| compound | symmetry | system | measured | method | remark | result |
|---|---|---|---|---|---|---|
| hexagonal ScBC(11-20) surface | P6<sub>3</sub>/mmc, #194 | 8.7 Å thin film | - | PET-OMat-S (machine-learned potential) | - | specific surface energy 1.93 J/m² |
| orthorhombic PdNiGe<sub>2</sub> | Pmn2<sub>1</sub>, #31 | - | - | DFT-PBE | doubtful: it includes the strain energy of another functional's geometry | formation energy -0.33 eV per atom |
| TaSi5C6 | P3m1 | N substituting for C (site 3 of 6), 1 in 24 | - | DFT (r2SCAN) | - | substitution energy E<sub>sub</sub> -0.85 eV |
| orthorhombic MgNi<sub>2</sub>P(100) surface | Pnma, #62 | 9.6 Å thin film | - | DFT-PBEsol | - | average nearest-neighbor distance ⟨d<sub>NN</sub>⟩ 2.298 Å; slab thickness d between the centres of the outermost atoms 8.953 Å; smallest interatomic separation 2.175 Å |
| In | - | film with its surfaces parallel to the (111) planes, ~10 Å thick, outermost In replaced by Mg | - | DFT (LDA) | - | work function φ 4.26 eV |
| Sc2MnSe4 | I41/amd | Sb substituting for Mn, 1 in 4 | - | SevenNet-0 (machine-learned potential) | - | substitution energy E<sub>sub</sub> 1.14 eV |
| monoclinic Cd<sub>5</sub>HgS<sub>6</sub>(010) surface | Cm, #8 | 12.6 Å thin film | - | DFT (LDA) | - | computed minimum direct band gap 1.282 eV |
| rhombohedral GeBi<sub>2</sub>Se<sub>2</sub>Te<sub>2</sub>(10-11) surface | R-3m, #166 | 10.7 Å thin film | - | DFT (r2SCAN) | doubtful: the gap is so narrow that the bands may be crossed or inverted | computed minimum direct band gap 0.167 eV |
| OsSb2 | Pnnm | - | a = 5.912, c = 3.196 Å (on the paper's own axes) | DFT-PBE | - | a 6.012 Å; lattice constant b 6.759 Å; c 3.252 Å |
| 2H-ZnS(10-10) surface | - | 6.6 Å thin film | ZnS (cubic, F-43m): electron affinity = 3.9 eV (298 K) | WC | - | CBM depth below vacuum 3.47 eV |
| monoclinic GeSiN<sub>2</sub>O | Cm, #8 | chlorine atom occupying an oxygen lattice site (ClO) (next to 2 Si), 1 out of 6 | - | DFT-PBEsol | - | computed largest energy gap near the Fermi level 3.285 eV; computed energy gap between occupied and unoccupied states 0.000 eV |
| rhombohedral MgGeTiSnO<sub>6</sub> | R3, #146 | - | - | MACE-MPA-0 (machine-learned potential) | - | K<sub>0</sub> 113 GPa |
| wurtzite CdS | P63mc | (10-10) surface, 18.2 Å film | CdS (P63mc): electron affinity = 4.5 eV (approximate value) | SCAN | - | CBM depth below vacuum 4.63 eV |
| zinc blende BP(110) surface | - | 11.2 Å thin film | - | AM05 | - | CBM depth below vacuum 5.28 eV |
| orthorhombic ordered Ge<sub>0.25</sub>Si<sub>0.75</sub>O<sub>2</sub> | Immm, #71 | iron atom occupying a silicon lattice site (FeSi) (site 1 of 2), 1 out of 9 | - | hybrid DFT (HSE06) | - | computed energy gap between occupied and unoccupied states 2.098 eV; total spin magnetic moment of the cell 2 Bohr magnetons; maximum spin magnetic moment on a single atom 1.853 Bohr magnetons |
| bcc Fe(111) surface | - | 8.2 Å thin film | work function = 4.81 eV (bcc, single crystal, (111) face, photoemission) | DFT (LDA) | - | work function φ 3.81 eV |
| α-Li<sub>3</sub>N | - | nickel atom occupying a lithium lattice site (NiLi) (6-fold site), 1 out of 24 | - | DFT (LDA) | doubtful: it includes the strain energy of another functional's geometry | substitution energy E<sub>sub</sub> 1.72 eV |
| trigonal HfSSe | P3m1, #156 | neutral antisite selenium on the sulfur sublattice (SeS), biaxially strained by +1.5% in the (0001) plane, cell of 27 atoms | - | PBE+D3(BJ) | - | average outward displacement of the defect's nearest neighbors 0.026 Å; largest displacement magnitude among host-lattice atoms 0.026 Å |
| 4H-SiC(10-10) surface | - | H-terminated 8.0 Å slab | bulk SiC (3C, F-43m): smallest direct gap = 5.8 eV (X5v-X1c critical point transition, assigned with band calculation, reflectivity) | BLYP | - | computed minimum direct band gap 3.041 eV |
| tetragonal SnO<sub>2</sub>(100) surface | P4<sub>2</sub>/nmc, #137 | 10.8 Å thin film | SnO2 (P42/mnm): ionisation energy = 8.6 eV | DFT (r2SCAN) | - | ionization energy 6.97 eV |
| pyrite-type ZnSe2 | Pa-3 | (110) surface, 4.5 Å film | - | DFT (LDA) | - | ionization energy 5.53 eV |
| monoclinic Ca<sub>6</sub>AuMg | C2/m, #12 | - | - | DFT-PBEsol | - | average DOS within approximately ±0.2 eV of the Fermi level 1.109 states/eV per atom |
| CuPt-ordered Ga<sub>0.5</sub>Al<sub>0.5</sub>As | - | neutral vacancy on the arsenic sublattice (VAs) (next to 1 Al and 3 Ga), 28 atoms per supercell, pure elements as reference | - | DFT-PBE | doubtful: it includes the strain energy of another functional's geometry | formation energy 3.23 eV |
| tetragonal Co<sub>2</sub>NiCu(100) surface | I4/mmm, #139 | 5.1 Å thin film | - | DFT-PBEsol | - | average DOS within approximately ±0.2 eV of the Fermi level 1.456 states/eV per atom; spin polarization P close to the Fermi level -73.16 %; maximum spin magnetic moment on a single atom 1.843 Bohr magnetons |